compound; symmetry; method; remark; volume [Å³ per atom]; lab value
YCd4O(BO3)3; Cm; r2SCAN+rVV10; -; 12; volume 11.94 Å³/atom (293 K, diffraction)
monoclinic ErCl3 (erbium trichloride); C2/m; DFT (r2SCAN); -; 31; -
monoclinic CoPS3 (cobalt thiophosphate); C2/m; revTPSS; it relaxed far from the starting structure; 23; -
Ba2YCu3O7; Pmmm; LAK; -; 14; volume 13.28 Å³/atom (diffraction)
Sr2Si5N8; Pmn21; vdW-DF3-opt2; -; 12; -
orthorhombic lithium copper vanadate; -; r2SCANh; -; 10; volume 10.26 Å³/atom (diffraction)
monoclinic WCl4 (tungsten(IV) chloride); C2/m; r2SCAN+U+rVV10; -; 25; -
wurtz-kesterite Li2ZnSnSe4; -; revPBE; -; 27; volume 24.45 Å³/atom (296 K, diffraction)